First-principles data

According to r2SCAN+D4, rhombohedral In2Ga2Sb3P (#160) (+3% [11-20] uniaxial strain) (remark: doubtful) has an energy relative to the unstrained structure of 5.487 meV per atom. At the SevenNet-0 (machine-learned potential) level, tetragonal Mn6RuPtN2 (#123) ((110)-plane biaxial strain: +1%) shows an atomic volume of 11.6 A^3/atom. According to RPBE+D3, trigonal InGaSbAs (#156) has an average DOS within approximately ±0.2 eV of the Fermi level of 0.089 states/eV per atom. At the PBE+U level, orthorhombic Ba2Sc2CoO6 (#69) shows a magnetization M of 0.27 Bohr magnetons per atom. At the DFT-r2SCAN level, MgTl2As2 (R-3m) shows a calculated bandgap of 0.00 eV. At the rVV10 level, hexagonal ordered GaTe0.5Se0.5 (#187) (under 2 GPa) shows an atomic volume of 26.9 A^3/atom. At the PBE+D3(BJ) level, rhombohedral InGaSe2Te (#160) (remark: doubtful) shows an average DOS within approximately ±0.2 eV of the Fermi level of 0.263 states/eV per atom. According to HSE06@PBE, rhombohedral ordered K0.5Na0.5F (#166) has a calculated bandgap of 8.35 eV. According to DFT-PBE, rhombohedral ordered Ge0.2Si0.8C (#160) has a reciprocal of the direction-averaged inverse hole effective mass of 0.580 mₑ. At the DFT-PBEsol level, CoAgAl (F-43m) (remark: not the ground state) shows a magnetization M of 0.38 Bohr magnetons per atom. At the PBEsol0 level, trigonal Si3H (#164) shows a calculated min. direct gap of 2.837 eV. When unstrained ZrO2 (P21/c) is measured, the volume is 11.74 Å³/atom (diffraction). At the rigid-ion Morse (force field) level, rutile-type zirconium(IV) oxide ((100)-plane biaxial strain: +2.4%) shows an atomic volume of 13.0 A^3/atom. At the DFT-r2SCAN level, HgAu2N (P4/mmm) shows a density of states at the Fermi energy of 0.197 states/eV per atom and a ⟨vF⟩ of 6.394 10⁵ m/s. According to optB88-vdW, rhombohedral BiSbSe2Te (#160) has an atomic volume of 31.4 A^3/atom. At the DFT-PBEsol level, hexagonal Ni6Si2Ge (#174) (under 20 GPa) shows an average DOS within approximately ±0.2 eV of the Fermi level of 0.401 states/eV per atom. According to DFT-PBEsol, manganotapiolite (manganese(II) tantalate) (with the lattice vectors of MgTa2O6) (remark: doubtful) has an electron effective mass of 0.88 mₑ. At the PBE+D3(BJ) level, trigonal Ti2Sn2S7Se (#156) (+1.6% [1-100] uniaxial strain) shows a lattice parameter along the a axis of 3.580 Å, a lattice parameter c of 23.07 Å, a ρ_calc of 4.166 g/cc and an average transverse strain of -0.353 %. According to DFT-r2SCAN, monoclinic ordered Zr0.25Ti0.75Si (#11) has a shortest Zr nearest-neighbour distance of 2.642 Å and a largest Zr–ligand distance in the first coordination shell of 2.853 Å. According to DFT-r2SCAN, tetragonal LuCu4Al8 (#139) has a lattice parameter along the a axis of 8.711 Å, a lattice parameter c of 5.059 Å, a ρ_calc of 5.581 g/cc and an average nearest-neighbor distance of 2.607 Å. At the SCAN level, an atomically thin sheet of ordered Sn0.5Ge0.5Se2 (-1.2% in-plane biaxial strain) shows a calculated min. direct gap of 0.538 eV. At the r2SCANh level, trigonal ScGe2SbTe5 (#156) (applied [1-100]–[0001] shear of +3%) shows a calculated min. direct gap of 0.753 eV. According to MACE-MPA-0 (machine-learned potential), orthorhombic AgCuAl (#44) has a B0 of 98 GPa. According to PW91, cubic Cs2TlBiCl6 (#225) (with the lattice vectors of Cs2TlBiBr6) has a calculated min. direct gap of 2.709 eV. Measurements on HfSi (Pnma) find a formation enthalpy of -142 kJ/mol (298 K). According to SCAN, orthorhombic HfSi (hafnium monosilicide) (#65) (remark: doubtful: it includes the strain energy of another functional's geometry) has a formation energy per atom of -0.45 eV per atom.